We ran PBEsol, at 300 K with vibrations on P2 S6 Ti1 [Fdd2, no. 43] and found that its atomic volume at room temperature with phonon contributions (PBEsol) is 26.29 Å3/atom. As measured, it has a volume of 24.13 Å³/atom (diffraction).

When tetragonal iron(II) sulfide is calculated with r2SCAN meta-GGA, the net spin moment is 0.00 μB per atom.

When CsHgBO3 [P213] is calculated with a calculation of effective masses (r2SCAN on HSE06's structure, without spin-orbit coupling), the lowest hole effective mass in any crystal direction is 3.69 m_0, the maximum eigenvalue of the hole effective-mass tensor is 3.69 m_0, the splitting between the top two valence bands at the VBM is 0.23 eV, the minimum interband spacing to the next-higher band over near-edge electron states is 2.51 eV, the minimum splitting between the top two valence bands near the VBM is 0.00 eV and the absolute CBM offset between spin channels is 0.00 eV.

We ran r2SCAN+rVV10 on As3 Br1 Hg2 [C2/c, no. 15] (temperature: 300) and found that its LTC in the direction of easiest heat flow at room temperature from the phonon Boltzmann equation at the r2SCAN level is 1.69 W m⁻¹ K⁻¹, its r2SCAN BTE phonon thermal conductivity κph in the direction of poorest heat conduction at room temperature is 0.68 W m⁻¹ K⁻¹, its r2SCAN Boltzmann-transport lattice thermal conductivity anisotropy (highest/lowest direction) at room temperature is 2.48, its mean κ_lat at room temperature with no phonon–isotope scattering (r2SCAN phonon BTE) is 1.16 W m⁻¹ K⁻¹, its mean phonon Γ/ω (r2SCAN+vdW, 300 K) is 2.4 % and its off-diagonal share of the phonon thermal conductivity at room temperature (r2SCAN including dispersion interactions) is 8 %.

We ran r2SCAN meta-GGA on lithium hexafluorogermanate [P-31m, no. 162] and found that its bulk elastic modulus is 69 GPa.

We ran r2SCAN+D4 on F6 Ga1 Nb1 [R-3, no. 148] and found that its ρ is 3.92 g cm⁻³.

When C2 Cr1 Lu1 [Pnma, no. 62] is calculated with a learned potential, at 300 K with vibrations, on a structure that the potential relaxed and DFT didn't, the volume at room temperature from a machine-learned potential including vibrational effects is 11.26 Å3/atom.

When ordered K0.5Li0.5Br [R-3m, no. 166] is calculated with the Bethe-Salpeter equation (on r2SCAN's bands), the BSE binding energy of the lowest singlet exciton is 0.708 eV, the energy of the first bright exciton relative to the lowest singlet exciton is 0.000 meV, the energy difference ΔE between the first non-dark singlet state and the lowest singlet state is 0.000 meV, the total oscillator strength f_tot of the first bright exciton is 5.79 per nm³, the polarization-maximized oscillator strength of the lowest bright excitonic transition is 8.7 per nm³ and the exciton singlet–triplet splitting is 134.6 meV.

When NaY2Po3 [P-3m1] is calculated with DFT (PBEsol), the ρ(300 K) for 8 nm × 8 nm wire is 74.5 μΩ-cm.

When MgB2O4 [P21] is calculated with HSE06 hybrid DFT, the calculated minimum direct energy gap is 7.97 eV.

We ran r2SCAN+D4 on Cl1 H4 N1 O3 [R3m, no. 160] and found that its net spin moment is 0.00 μB per atom.

We ran r2SCAN meta-GGA on Pd2 Se3 Tl1 [P-3m1, no. 164] and found that its formation energy per atom is -0.46 eV per atom.

We ran r2SCAN meta-GGA on Ru1 Th3 [Pnma, no. 62] and found that its formation energy per atom is -0.31 eV per atom.

When Ba3 Bi5 Hf1 [P6_3/mcm, no. 193] is calculated with r2SCAN+rVV10, the average volume per atom is 34.6 Å3/atom.

When B6 Ca1 Cr2 [Immm, no. 71] is calculated with r2SCAN meta-GGA, the C* is 4, the perceptual lightness L* is 73, the a* is 3, the colour coordinate b* is 2, the lowest plasma energy Ep over electric-field directions is 2.52 eV and the solar absorptance of a flat surface is 46 %.

When Rb2Te [Pnma] is calculated with a calculation of effective masses (r2SCAN on HSE06+D3's structure, without spin-orbit coupling), the lowest hole effective mass in any crystal direction is 2.53 m_0, the maximum eigenvalue of the hole effective-mass tensor is 5.43 m_0, the splitting between the top two valence bands at the VBM is 0.07 eV, the minimum interband spacing to the next-higher band over near-edge electron states is 0.82 eV and the minimum splitting between the top two valence bands near the VBM is 0.00 eV.